First-principles data

At the DFT-PBEsol level, SrPdSn3 in I4mm shows a bulk elastic modulus of 65 GPa.
At the PET-OMat-S (machine-learned potential) level, AgGaTe2 in P-4m2 shows a bulk elastic modulus of 40 GPa. Experimentally, AgGaTe2 (I-42d) has a bulk modulus of 41.2 GPa (by x-ray diffraction under pressure, on a powder).
According to PET-OMat-S (machine-learned potential), Ti5Al3 in I4/mcm has a bulk elastic modulus of 108 GPa.
At the PET-OMat-S (machine-learned potential) level, Hf4WMn5 in P4/mmm shows a bulk elastic modulus of 160 GPa.
At the DFT-r2SCAN level, Ga5C3N in P6_3mc (on the lattice of Al5C3N) shows a bulk elastic modulus of 223 GPa.
At the HSEsol level, TiNbSi2As2 in P4mm shows a bulk elastic modulus of 165 GPa.
According to PET-OMat-S (machine-learned potential), K2GeBr3Cl2I in Cm has a bulk elastic modulus of 9 GPa.
According to DFT-r2SCAN, RhAl5 in P4/mmm has a bulk elastic modulus of 114 GPa.
According to PET-OMat-S (machine-learned potential), BeCd5Te6 in P3m1 has a bulk elastic modulus of 37 GPa.
According to MACE-MPA-0 (machine-learned potential), MgHg2ZnTe4 in I-4 has a bulk elastic modulus of 37 GPa.
At the DFT-PBEsol level, Hg3PbTe4 in P-43m shows a bulk elastic modulus of 37 GPa.
According to CHGNet 0.3.0 (machine-learned potential), Ti5Se4 in I4/m has a bulk elastic modulus of 78 GPa.
At the EAM (force field) level, Ti3Mo in Imma (remark: doubtful: it relaxed to a cell whose proportions differ from the given one's by over 8%) shows a bulk elastic modulus of 136 GPa.
At the PET-OMat-S (machine-learned potential) level, LuCoAl4 in Cmcm shows a bulk elastic modulus of 96 GPa.
According to r²SCAN+D3(BJ), OsO4 in I-42m has a bulk elastic modulus of 14 GPa.
At the SevenNet-l3i5 (machine-learned potential) level, BeMg4Se3Te2 in Imm2 shows a bulk elastic modulus of 41 GPa.
At the rev-vdW-DF2 level, YGaO3 in P4mm shows a bulk elastic modulus of 117 GPa.
At the SevenNet-0 (machine-learned potential) level, Mn2VS4 in C2/m shows a bulk elastic modulus of 56 GPa.
According to PET-OMat-S (machine-learned potential), CaGeSe2 in Fd-3m has a bulk elastic modulus of 53 GPa.
According to PET-OMat-S (machine-learned potential), Co2NiPd in P2_1/m has a bulk elastic modulus of 167 GPa.
At the DFT-r2SCAN level, Cu7Cd in Fm-3m shows a bulk elastic modulus of 143 GPa.
At the PET-OMat-S (machine-learned potential) level, ZrZnInAl in Pmmm shows a bulk elastic modulus of 94 GPa.
At the MACE-MPA-0 (machine-learned potential) level, MgAl2Se4 in Aem2 shows a bulk elastic modulus of 36 GPa.
According to DFT-PBEsol, HfTi2Cu in P4/mmm has a bulk elastic modulus of 125 GPa.